Calculated properties

* ordered Mg0.5Zn0.5O (P-4m2), +0.75% biaxial strain in the (001) plane: DFT (PBE) computed smallest direct gap 1.892 eV [experiment: Mg0.5Zn0.5O (alloy, P63mc): band gap = 4.5 eV (film)]